MACE-MPA-0 (machine-learned potential) gives Cl4 Cu2 K1 Tl1 (I222) an E_form of -1.1 eV atom⁻¹.
SevenNet-l3i5 (machine-learned potential) gives Pd4 Pt1 Zr1 (F-43m) a Poisson's ratio ν_H in the Hill approximation of 0.366, a longitudinal sound speed in the polycrystalline material of 4.671 km s⁻¹, a polycrystalline shear wave velocity of 2.150 km s⁻¹ and a Debye characteristic temperature from elastic data of 281.4 K.
GGA-PBEsol predicts that Ca-site Sc (Sc_Ca) (site 1 of 2) in two-layer pseudowollastonite (monocalcium silicate) (sublattice concentration 1/6) (remark: doubtful: the moment doesn't fit the electron count, so bands are partly filled on this k-mesh) has a calculated width of the largest electronic gap close to E_F of 4.559 eV and a calculated energy gap between occupied and unoccupied states of 0.000 eV.
Measurements on LaN (Fm-3m) find a volume of 18.62 Å³/atom (diffraction). GGA-PBEsol predicts that rock-salt LaN (Fm-3m) has a mean atomic volume of 18 Å3/atom.
HSE gives Te substituting for I in La5Sn3I (P63/mcm) (1 in 4) a near-Fermi-level density of states (DOS, window half-width ≈ 0.4 eV) of 0.668 states/eV per atom.
GGA-PBEsol gives Fe2 O6 Sr1 Zr1 (Pmn21) (remark: not the ground state) a magnetic moment per atom of 0.6 Bohr magnetons per atom.
r²SCAN predicts that K-site Na (Na_K) in ordered KTa0.5Nb0.5O3 (Imm2) (sublattice concentration 1/8) has a cell parameter a of 5.662 angstrom, a unit-cell edge length b of 7.957 angstrom, a unit-cell edge length c of 5.676 angstrom, an average nearest-neighbor distance at the 12-coordinate dopant site of 2.816 angstrom and a volume change per atom of -0.478 %.
GGA-PBEsol predicts that a neutral native Hg interstitial (Hg_i) in F6 Hg1 Li1 Rb1 (P312) (27-site supercell, all Δμ = 0 relative to the elemental phases) has a formation energy E_f of -4.2 eV.
r2SCAN+D3(BJ) gives the (100) surface of La4In2O (I4/mmm) (7.3 Å film) a near-Fermi-level density of states (DOS, window half-width ≈ 0.2 eV) of 1.197 states/eV per atom.
HSEsol gives Au2 Bi4 Rh1 (C2/m) a near-Fermi-level density of states (DOS, window half-width ≈ 0.4 eV) of 0.394 states/eV per atom.
r²SCAN predicts that CdHg3Ge2Te8 (C2) has a mean atomic volume of 35 Å3/atom.
GGA-PBEsol predicts that Mg-site Cd (Cd_Mg) (site 2 of 3) in Ba1 Ca2 Mg9 (C2/m) (sublattice concentration 1/27) has a near-Fermi-level density of states (DOS, window half-width ≈ 0.4 eV) of 0.640 states/eV per atom.
rVV10 gives a two-dimensional crystal of Se1 Te1 Zr1 (Cm) (2L) a cleavage energy E_cl of 0.4 J m-2.
r2SCAN+rVV10 gives S-site N (N_S) (site 2 of 3) in Nb1 S3 Se5 W3 (Pm) (sublattice concentration 1/6) a cell parameter a of 5.681 angstrom, a unit-cell edge length b of 3.282 angstrom, a unit-cell edge length c of 12.81 angstrom, an average nearest-neighbor distance at the 3-coordinate dopant site of 2.005 angstrom and a volume change per atom of -0.848 %.
r²SCAN predicts that C1 Ir1 Pd1 Y2 (P4/mmm) has a near-Fermi-level density of states (DOS, window half-width ≈ 0.4 eV) of 0.385 states/eV per atom.
r²SCAN gives Au-site Ga (Ga_Au) (8-fold site) in Ag2 Au9 Sr3 (C2/m) (sublattice concentration 1/18) a substitution energy E_sub of -0.1 eV.
PET-OMat-S (machine-learned potential) predicts that a neutral Ga-on-Al antisite defect (Ga_Al) in Al2 B3 Ga1 N6 (P31m) (36-site supercell, all Δμ = 0 relative to the elemental phases) has a formation energy E_f of 2.1 eV.
r²SCAN gives Si-site P (P_Si) in Al2 Se1 Si1 (I-42d) (sublattice concentration 1/8) a substitution energy E_sub of -0.6 eV.
r²SCAN predicts that Pd2Au2Cu (C2/m) has a minimum nearest-neighbour distance of 2.736 angstrom.
HSE predicts that the (001) face of Mo1 Ti2 (I4/mmm) (d_slab = 18.9 Å) (remark: doubtful: it includes the strain energy of another functional's geometry) has a γ_surf of 1.5 J m-2.
r2SCAN+D3(BJ) gives Al2 Te5 (I4/m) an E_form of -0.4 eV atom⁻¹.
r²SCAN predicts that Al2 In1 P2 Sb1 (P3m1) (remark: doubtful: the average over energy may be far from the value at the Fermi level itself, and can even change the other way) has a near-Fermi-level density of states (DOS, window half-width ≈ 0.4 eV) of 0.095 states/eV per atom.
r²SCAN predicts that the (10-10) face of Cd1 Pb2 Se3 (P-3m1) (d_slab = 3.6 Å) has a VBM depth below vacuum of 4.6 eV.
PET-OMat-S (machine-learned potential) predicts that Ga8 Pd4 Y1 (I4/mmm) has an E_form of -0.5 eV atom⁻¹.
PET-MAD-S 1.6 (machine-learned potential) gives a neutral interstitial Li atom (Li_i) in Ba1 Ir1 O6 Rh1 (P312) (27-site supercell, all Δμ = 0 relative to the elemental phases) a formation energy E_f of -2.9 eV.
DD-RSH-CAM predicts that MnNiSe2O8 (P-3m1) (remark: not the ground state) has a calculated width of the largest electronic gap close to E_F of 5.696 eV, a calculated energy gap between occupied and unoccupied states of 5.696 eV and a highest spin magnetic moment among all atomic sites of 4.641 μB.
GGA-PBEsol predicts that Mo-site Pb (Pb_Mo) in molybdenum hemicarbide (P-31m) (sublattice concentration 1/18) has a near-Fermi-level density of states (DOS, window half-width ≈ 0.4 eV) of 0.598 states/eV per atom.
GGA-PBEsol gives a neutral vacancy on the Cd sublattice (V_Cd) (site 1 of 6) in Cd6 Hg1 Te7 (P1) (28-site supercell, all Δμ = 0 relative to the elemental phases) a formation energy E_f of 2.3 eV.
LDA gives a neutral P interstitial in Ni12P5 (P-1) (34-atom cell) a near-Fermi-level density of states (DOS, window half-width ≈ 0.4 eV) of 0.548 states/eV per atom.
GGA-PBEsol gives a neutral vacancy on the N sublattice (V_N) (site 1 of 7) in Al7 As1 Ga1 N7 (Pm) (32-site supercell, all Δμ = 0 relative to the elemental phases) a formation energy E_f of 5.1 eV.
HSEsol gives the (10-10) face of Ga1 La1 Ni2 (P63/mmc) (d_slab = 7.2 Å) (remark: doubtful: it includes the strain energy of another functional's geometry) a γ_surf of 1.7 J m-2.
r2SCAN+rVV10 predicts that the (0001) surface of CrRh2 (P63/mmc) (12.7 Å film) has an electron work function of 4.6 eV.